{"formula": "MoP (molybdenum monophosphide)", "sg": "Pnma", "xc": "DFT (PBEsol)", "formation energy [eV atom⁻¹]": -0.68}
{"formula": "ScZnInO4", "sg": "R3m", "xc": "DFT (PBEsol)", "remark": "without LO-TO splitting", "ω_max(Γ) [cm⁻¹]": 634}
{"formula": "ordered Mg0.5Cd0.5", "sg": "P3m1", "case": "+4.5% isotropic strain within the (0001) plane", "xc": "WC", "remark": "doubtful: the k-mesh, or the interpolation on it, may be too coarse", "D(E) averaged from about 0.2 eV below to about 0.2 eV above E_F [states/eV per atom]": 0.409}
{"formula": "LuCuSSe", "sg": "I4_1md", "xc": "PBE+D3(BJ)", "average volume per atom [Å³ per atom]": 19.8}
{"formula": "BaPd2P2", "sg": "P4/mmm", "xc": "rev-vdW-DF2", "average volume per atom [Å³ per atom]": 20.9}
{"formula": "ordered Zn0.5Hg0.5S0.5Se0.5", "sg": "R3m", "case": "+2% [11-20] uniaxial strain", "xc": "HSE06@PBE", "calculated band-gap energy [eV]": 1.16}
{"formula": "ordered K0.5Li0.5BiO3", "sg": "R32", "case": "-1% [1-100] uniaxial strain", "xc": "HSE06@PBE", "calculated band-gap energy [eV]": 0.87}
{"formula": "CaCd2As2", "sg": "P-3m1", "case": "-1.5% isotropic strain within the (0001) plane", "xc": "DFT (PBE)", "remark": "without LO-TO splitting", "ω_max(Γ) [cm⁻¹]": 182}
{"formula": "InAsAlN3", "sg": "P2_1", "xc": "DFT (PBEsol)", "remark": "without LO-TO splitting", "ω_max(Γ) [cm⁻¹]": 789}
{"formula": "Fe4Co3Ni", "sg": "P4/mmm", "xc": "DFT (PBEsol)", "D(E) averaged from about 0.2 eV below to about 0.2 eV above E_F [states/eV per atom]": 0.952, "spin polarization ratio near the Fermi energy [%]": -68.96, "maximum local spin moment [μB]": 2.768}
{"formula": "YTiSi", "sg": "P4/nmm", "xc": "r2SCAN meta-GGA", "spin polarization ratio near the Fermi energy [%]": -28.98, "maximum local spin moment [μB]": 0.686}
{"formula": "CoRuAl2", "sg": "P4/mmm", "xc": "r2SCAN meta-GGA", "remark": "doubtful: it includes the strain energy of another functional's geometry", "formation energy [eV atom⁻¹]": -0.62}
{"formula": "ordered Mg0.5Zn0.5Se", "sg": "P3m1", "xc": "PET-OMat-S+D3(BJ) (machine-learned potential)", "polycrystalline shear modulus in the Voigt-Reuss-Hill approximation [GPa]": 19.01, "E_Hill [GPa]": 51.16, "relative energy E_rel (reference: R3m structure) [meV atom⁻¹]": 1.02, "Poisson's ratio ν_H in the Hill approximation": 0.346, "longitudinal sound velocity v_l (polycrystalline) [km s⁻¹]": 4.363, "transverse sound velocity v_t of the polycrystalline aggregate [km s⁻¹]": 2.119}
{"formula": "zinc-blende GaAs", "sg": "F-43m", "xc": "DFT (PBEsol)", "a-axis lattice constant [Å]": 5.660, "density [g cm⁻³]": 5.298, "mean nearest-neighbour distance [Å]": 2.451, "expt.": "a = 5.653 Å (sphalerite, 298 K), density 5.32 g/cm³ (zincblende, 300 K)"}
{"formula": "MgTi2O4", "sg": "Fd-3m", "case": "-1.6% isotropic strain within the (001) plane", "xc": "r2SCAN meta-GGA", "D(E) averaged from about 0.4 eV below to about 0.4 eV above E_F [states/eV per atom]": 0.569, "strain energy [meV atom⁻¹]": 4.170, "⟨σ_∥⟩ (tension positive) [GPa]": -3.697}
{"formula": "Ni3Zn3Sn2", "sg": "Pmm2", "case": "-2% uniaxial strain along [001]", "xc": "DFT (PBE)", "longest Ni–X distance (X = first-shell neighbor) [Å]": 3.128, "⟨ε_⊥⟩ [%]": 0.807}
{"formula": "Ge2SiC", "sg": "R3m", "xc": "HSEsol", "calculated band-gap energy [eV]": 0.00}
{"formula": "ordered Cd0.5Zn0.5In2O4", "sg": "F-43m", "xc": "DFT (PBEsol)", "formation energy [eV atom⁻¹]": -1.55}
{"formula": "MnAu2", "sg": "I4/mmm", "case": "+3% isotropic strain within the (001) plane", "xc": "DFT (PBE)", "D(E) averaged from about 0.2 eV below to about 0.2 eV above E_F [states/eV per atom]": 0.332, "mean Fermi speed [10⁵ m/s]": 7.947, "spin polarization ratio near the Fermi energy [%]": -6.72, "maximum local spin moment [μB]": 4.307, "expt.": "unstrained MnAu2 (I4/mmm): ordered moment 3.6 μB (powder, for Mn, 0 K, neutron diffraction)"}
{"formula": "GaS (gallium monosulfide)", "case": "isolated sheet", "xc": "PET-OMat-S (machine-learned potential)", "formation energy [eV atom⁻¹]": -0.63}
{"formula": "IrPtCu6", "sg": "P-6m2", "xc": "DFT-LDA", "D(E) averaged from about 0.2 eV below to about 0.2 eV above E_F [states/eV per atom]": 0.618}
{"formula": "MoAg", "sg": "Cmmm", "case": "-2.4% [100] uniaxial strain", "xc": "MACE-MPA-0 (machine-learned potential)", "minimum optical phonon frequency ω_min at the Γ point (imaginary modes negative) [cm⁻¹]": 73.66}
{"formula": "TiWN2", "sg": "P-6m2", "xc": "DFT (PBEsol)", "a-axis lattice constant [Å]": 2.867, "c [Å]": 5.423, "density [g cm⁻³]": 11.17, "mean nearest-neighbour distance [Å]": 2.130, "shortest bond length from N to its first coordination sphere [Å]": 2.119, "longest N–X distance (X = first-shell neighbor) [Å]": 2.160}
{"formula": "CoCuAl4", "sg": "R-3m", "xc": "DFT (PBE)", "average volume per atom [Å³ per atom]": 15.7}